Simulation summary

compound & symmetry & system & method & remark & result & experiment \\
\hline
trigonal CaMg2Hf9O3 & P-3m1 & - & MACE-MPA-0 (machine-learned potential) & without LO-TO splitting & ω_max(Γ) 405 cm⁻¹ & - \\
tetragonal TiMoCo3Pt3 & P-4m2 & - & PET-OMat-S (machine-learned potential) & without LO-TO splitting & ω_max(Γ) 242 cm⁻¹ & - \\
B4BiAsSb2 & Amm2 & +1.6% biaxial strain in the (001) plane, other dimensions held & hybrid DFT (HSE06) & - & onset of the high-absorption region (α ≥ 10/μm) 3.107 eV; power reflection coefficient at 589 nm 30.23 %; n at 589 nm 3.442; k at 589 nm 0.038; n at 193 nm 2.284; k at 193 nm 3.147 & - \\
Ti2MoAl & P4/mmm & - & hybrid DFT (HSE06) & - & calculated energy band gap 0.00 eV & - \\
trigonal Zr2Sn2S5Se3 & P3m1 & - & HSE06+D3 & - & calculated E_g (direct) 2.055 eV & - \\
cubic Pb2AlNbO6 & Fm-3m & - & GLLB-SC & - & calculated E_g (direct) 4.532 eV & - \\
monoclinic CsAgAu2Se2 & C2/c & - & DFT (r2SCAN) & - & harmonic mean of the directional hole effective masses 0.510 mₑ; ΔE relative to the C2/m ordered structure (67% unlike pairs) 3.161 meV per atom & - \\
trigonal W3S2Se4 & P3m1 & +1.5% uniaxial strain along [11-20], other dimensions held & PET-MAD-S 1.6+D3(BJ) (machine-learned potential) & - & strain energy 2.825 meV per atom; σ_uniaxial (tensile > 0) 2.940 GPa & - \\
Zr2Al3Ga & Fmmm & - & DFT (r2SCAN) & - & average volume per atom 17.7 Å^3/atom & - \\
orthorhombic TaNiGa & Cmcm & -2% biaxial strain in the (010) plane & DFT (r2SCAN) & - & largest Ta–ligand distance in the first coordination shell 2.937 angstrom; perpendicular strain ε_⊥ along the (010) normal 2.792 % & - \\
rhombohedral As2O3 (arsenic trioxide) & R3m & -3% uniaxial strain along [1-100], other dimensions held & DFT-LDA & doubtful: it relaxed to a cell whose proportions differ from the given one's by over 8% & harmonic mean of the directional hole effective masses 0.592 mₑ; strain energy 7.833 meV per atom; σ_uniaxial (tensile > 0) -5.226 GPa & - \\
trigonal CuPbF6 & P3 & - & DFT (PBEsol) & - & density of states within about 0.4 eV of the Fermi energy 0.269 states/eV per atom; spin polarization ratio near the Fermi energy -25.57 %; maximum site-projected spin moment 0.703 Bohr magnetons & - \\
tetragonal Ti2MnIr2NiAl2 & P-4m2 & - & DFT (r2SCAN) & - & enthalpy of formation -0.84 eV per atom & - \\
monoclinic Cu2HgAl2S5 & Cm & - & hybrid DFT (HSE06) & - & calculated energy band gap 1.68 eV & - \\
Cd5S4Se & I4/m & +2% uniaxial strain along [001] & HSE03 & - & calculated E_g (direct) 1.065 eV; median energy of optical transitions 5.112 eV & - \\
delta-AuSn & P63/mmc & - & AM05 & - & average volume per atom 22.8 Å^3/atom & volume 22.35 Å³/atom (diffraction) \\